Formula	Symmetry	System	measured	Theory	Remark	Result
Ti₂Mo₂CN₃	No. 160	-	-	PET-OMAD-S (machine-learned potential)	-	volume 10 Å³ per atom
CuInSn	I4mm	-	-	LDA	doubtful	mean Fermi velocity 10.01 10⁵ m/s
NaGd3GeS7	P63	-	-	PBE+U	-	formation energy -1.8 eV per atom
CaFCl	P4/nmm	on the lattice of SrFCl	-	r2SCAN+D3(BJ)	-	static dielectric constant 24
HfZrO4	Pmmn	+1.5% biaxial strain in the (001) plane	-	r2SCAN	-	mean electron effective mass 0.95 electron masses
PbO	-	two-dimensional structure, ε_biax = -2% in plane	-	SevenNet-0 (machine-learned potential)	-	energy relative to the unstrained cell 6.055 meV/atom; mean in-plane stress, positive in tension -1.240 N/m
Cs₂SeBr₆	No. 225	uniaxially strained by -2.4% along [111]	-	PBE+D3	-	energy relative to the unstrained cell 1.485 meV/atom; uniaxial stress, positive in tension -0.546 GPa
B₄NP₂As	No. 38	-	-	GFN1-xTB (tight binding)	doubtful: the cell is unstable against strain in DFT	bulk modulus 193 GPa
HfGeO₄	No. 65	-	HfGeO4 (I41/a): bulk modulus = 242 GPa (high-pressure angle-dispersive powder X-ray diffraction)	LDA	-	bulk modulus 245 GPa
rock-salt SrS	No. 225	-	band gap = 4.1 eV (298 K)	GW (G₀W₀@PBEsol)	-	calculated band gap 4.0 eV
Al₄GaAs₅	No. 160	-	-	PBEsol	-	lattice constant a 4.015 Å; lattice constant c 49.16 Å; density 4.008 g/cm³; mean distance to the nearest neighbour 2.458 Å; shortest distance from As to its first shell of neighbours 2.454 Å; longest distance from As to its first shell of neighbours 2.462 Å
ε-FeSi-type NiSi	-	under biaxial strain of +2.4% in the (001) plane	unstrained NiSi (Pnma): band gap = 0 eV (a metal, no gap)	PW91	-	calculated band gap 0.0 eV
HfW3Si3Ge	Pm	-	-	PET-OMat-S (machine-learned potential)	-	shear modulus (Hill average) 90.61 GPa; Young's modulus (Hill average) 235.6 GPa
Bi₄AsTe₄I	No. 12	under biaxial strain of +2% in the (100) plane	-	PBE+D3(BJ)	-	volume 33 Å³ per atom
CoRh	No. 166	-	-	PBEsol	-	volume 12 Å³ per atom
Sn₂Mn₃V₃	No. 6	-	-	PBEsol	-	net magnetic moment 0.5 μB per atom
Zn₃MgO₄	No. 8	under biaxial strain of +1.5% in the (001) plane	-	CHGNet 0.3.0+D3(BJ) (machine-learned potential)	-	volume 12 Å³ per atom
FeMgSrH₆	No. 216	-	-	PBE	-	formation energy -0.3 eV per atom
Mn₂ScInO₆	No. 164	under biaxial strain of -2.4% in the (0001) plane	-	LDA	-	density of states within about 0.2 eV of the Fermi level 0.142 states/eV per atom; spin polarisation near the Fermi level -11.76 %; largest spin moment on one atom 3.555 μB
InTe	No. 187	at p = 1.5 GPa	InTe (I4/mcm) at ambient pressure: band gap = 0.22 eV (polycrystal, optical absorption)	HSE06@PBE	-	calculated band gap 0.8 eV
In₂SeS	No. 187	-	-	PBE+D3(BJ)	-	calculated smallest direct gap 0.398 eV
Sc₂CdS₄	No. 82	in the unit cell of CdAl₂S₄	-	WC	-	mean electron effective mass 1.98 electron masses
CrTi₂Sr₄O₁₀	No. 139	-	-	PBE+U	-	lattice constant a 3.933 Å; lattice constant c 28.15 Å
Co₂Ti	No. 227	in the unit cell of ZrCo₂	-	EAM (force field)	-	lowest optical phonon at the zone centre (negative if imaginary) 60.87 cm⁻¹